r²SCAN predicts that Ca₅Ga₂As₆ (Pbam, orthorhombic) has an avg. Bader vol. (Ca) of 14.1 Å^3, an avg. Bader vol. (Ga) of 17.3 Å^3 and an avg. Bader vol. (As) of 34.3 Å^3.
r²SCAN gives Sc₂Ta (C2/m, monoclinic) an imaginary part of the interband dielectric function at 0.5 eV of 40, an imaginary part of the interband dielectric function at 0.75 eV of 37, an imaginary part of the interband dielectric function at 1 eV of 37, an imaginary part of the interband dielectric function at 1.25 eV of 31, an imaginary part of the interband dielectric function at 1.5 eV of 31 and an imaginary part of the interband dielectric function at 2 eV of 28.
r²SCAN gives Pb4Hf2Sb2O13 (Imm2) an effective mass of electrons of 0.37 m_e.
r²SCAN predicts that Sr₂Rh₂Ge (C2/c, monoclinic) has a number of electrons in occupied 4d states per Rh atom of 8.7, an occupied Rh 4d band center relative to the Fermi level of -1.99 eV, a number of electrons in occupied 4s states per Ge atom of 1.6, an occupied Ge 4s band center relative to the Fermi level of -8.81 eV, a number of electrons in occupied 4p states per Ge atom of 3.0 and an occupied Ge 4p band center relative to the Fermi level of -3.11 eV.
r²SCAN gives Nd₂Cu₂Cd (Cmmm, orthorhombic) a position of the reflectivity dip of 440 nm and a dip reflectivity R_dip of 42 %.
r²SCAN gives Na4Cr3UO14 (P-1) a theoretical minimum direct energy gap of 2.44 eV and a bandgap calculated with spin–orbit coupling (SOC) of 2.26 eV.
r²SCAN predicts that Ba₃MgAg (Cmcm, orthorhombic) has an average volume per atom of 43.5 Å³/atom.
r²SCAN gives ScAu₃ (Pmmn, orthorhombic) a real permittivity ε′ at 633 nm of -2.6 and an imaginary relative permittivity (2nk) at 633 nm of 15.
r²SCAN gives orthorhombic AgAlO₂ a r2SCAN Eg w/o SOC of 1.28 eV. As measured, it has a band gap of 2.83 eV.
r²SCAN+rVV10 predicts that BaSnSiS₄ (P2₁/m, monoclinic) (remark: elastically unstable) has a single-crystal elastic constant C44 of 15.1 GPa, a single-crystal elastic constant C55 of 13.6 GPa, a single-crystal elastic constant C66 of 2.9 GPa, a single-crystal elastic constant C15 of -12.2 GPa, a single-crystal elastic constant C25 of -0.3 GPa and a single-crystal elastic constant C35 of 14.2 GPa.
r²SCAN shifted to the HSE06 gap gives K4V2O5Se2 (C2/m) a RI (long-wavelength limit) of 1.98, an electronic dielectric constant of 3.93, a refractive index at a wavelength of 589 nm of 2.17, a long-wavelength refractive-index anisotropy of 0.352, a double refraction for 589 nm light of 0.612 and a photon energy hν at the 1 per micron onset of direct absorption of 2.44 eV.
r²SCAN+rVV10 predicts that C₆H₈N₂O₄S (P2₁/m, monoclinic) has a Bader partial charge averaged over C sites of 0.77 e, a Bader partial charge averaged over H sites of 0.35 e, a Bader partial charge averaged over O sites of -1.26 e, a Bader partial charge averaged over N sites of -1.36 e and a Bader partial charge averaged over S sites of 0.35 e.